In2GaAl2N5 (space group R3m, #160) was studied in PET-MAD-S 1.6 (machine-learned potential), where its lowest ω_opt(Γ) (< 0 if imaginary) equals 61.87 1/cm, its average lattice thermal conductivity at 300 K equals 61.68 W/m·K, its in-plane (⊥ c) lattice thermal conductivity at 300 K equals 79.07 W/m·K and its average lattice thermal conductivity of the isotopically pure crystal at 300 K equals 63.62 W/m·K.
Cu2SiCl6 (space group R3, #146) was studied in rVV10 (remark: without LO-TO splitting), where its highest optical phonon frequency at Γ equals 352 1/cm.
Within DFT (PBEsol), Ga2AlB2As5 (space group R3m, #160) (remark: without LO-TO splitting) is found to have a highest optical phonon frequency at Γ of 650 1/cm.
Within DFT-LDA, TlInPBi (space group Cc, #9) is found to have a formation energy of 0.08 eV/atom.
ScNb2Al4 (space group I4/mmm, #139) (fixed ScW2Al4 cell) was studied in DFT (PBEsol), where its bulk resistivity at room temperature equals 22.4 μΩ-cm.
In2O3 (indium(III) oxide) (space group R-3, #148) (sheared by +0.75% between the [11-20] and [1-100] axes) was studied in DD-r²SCANH, where its calculated bandgap equals 3.71 eV. In the lab, unstrained In2O3 (bixbyite, Ia-3) shows a band gap of 2.9 eV.
Within DFT (PBEsol), Ag3AlGa2O6 (space group C2/m, #12) (ε = +2% along [001], all other strain components zero) is found to have a lowest ω_opt(Γ) (< 0 if imaginary) of 88.54 1/cm.
In3Ga2AlP6 (space group C222, #21) (fixed In3Ga2AlAs6 cell) was studied in HSE06 hybrid DFT, where its calculated smallest valence-to-conduction band gap at the same k-point equals 1.291 eV.
Within TPSS, LiTiPdGa (space group F-43m, #216) is found to have an average volume per atom of 14.1 Å3/atom.
Within r2SCAN meta-GGA, Pt2AgGa (space group P4/mmm, #123) is found to have a formation energy of -0.43 eV/atom.
YAgAl (space group P-6m2, #187) was studied in PET-OMAD-S (machine-learned potential), where its polycrystalline shear modulus in the Voigt-Reuss-Hill approximation equals 39.63 GPa, its Hill Young's modulus E_H equals 100.8 GPa, its C11 equals 146.8 GPa, its C12 equals 55.90 GPa, its C13 equals 45.61 GPa and its C33 equals 94.03 GPa.
eta-Ti3N2 (space group R-3m, #166) was studied in SevenNet-0 (machine-learned potential), where its C44 equals 36.58 GPa and its Hill-averaged Poisson ratio equals 0.317.
α-Sr2VO4 was studied in RPA@r²SCAN, where its formation energy equals -3.00 eV/atom.
Within HSEsol, Ta2PtPd (space group Cmmm, #65) (+1% biaxial strain parallel to (001)) is found to have a lowest ω_opt(Γ) (< 0 if imaginary) of 57.31 1/cm.
PtRh (space group R-3m) was studied in r2SCAN meta-GGA, where its average volume per atom equals 14.5 Å3/atom.
Within r2SCAN meta-GGA, cubic hafnium(IV) nitride (-3% [110] uniaxial strain) (remark: doubtful) is found to have a static dielectric constant of 39.4. Experimentally, Hf3N4 (amorphous) has a static permittivity of 30 (film, grown by atomic layer deposition).
BaMgH2O2At2 (space group Cm, #8) was studied in DFT (PBEsol), where its hole effective mass (harmonic mean over directions) equals 0.841 m_0, its polycrystalline shear modulus in the Voigt-Reuss-Hill approximation equals 6.65 GPa, its Hill Young's modulus E_H equals 18.19 GPa, its Hill-averaged Poisson ratio equals 0.368 and its longitudinal sound velocity v_l (polycrystalline) equals 2.409 km s⁻¹.
MgSn5Te6 (space group C2/m, #12) was studied in DFT (PBEsol), where its polycrystalline shear modulus in the Voigt-Reuss-Hill approximation equals 26.92 GPa, its Hill Young's modulus E_H equals 67.81 GPa, its Hill-averaged Poisson ratio equals 0.260, its longitudinal sound velocity v_l (polycrystalline) equals 3.624 km s⁻¹, its aggregate shear-wave velocity V_S equals 2.065 km s⁻¹ and its θ_D from the mean sound velocity equals 219.1 K.
Within mBEEF, FeB (iron monoboride) (space group Cmcm, #63) is found to have a magnetic moment of 0.91 μ_B/atom. In the lab, FeB (Pnma) shows a saturation moment per atom of 0.56 μB (extrapolated to 0 K).
Within PET-OMat-S (machine-learned potential), MgVRh2 (space group P4/mmm) is found to have a K_0 of 134 GPa.
Within RPA@r²SCAN, ordered Zr0.5Ti0.5O (space group P321, #150) is found to have a formation energy of -2.75 eV/atom.
Within r²SCAN+D3(BJ), TaWV2S8 (space group Pmm2) is found to have a distance from vanadium to the furthest atom in its first coordination sphere of 2.401 Å.
Heusler TiCo2Ga (+4.5% biaxial strain parallel to (001)) was studied in r²SCAN+SOC, where its magnetic moment equals 0.26 μ_B/atom. Measurements on unstrained TiCo2Ga (Fm-3m) find a saturation moment per atom of 0.1875 μB.
CaNiIn2 (space group Cmcm, #63) was studied in r2SCAN meta-GGA, where its average volume per atom equals 21.3 Å3/atom.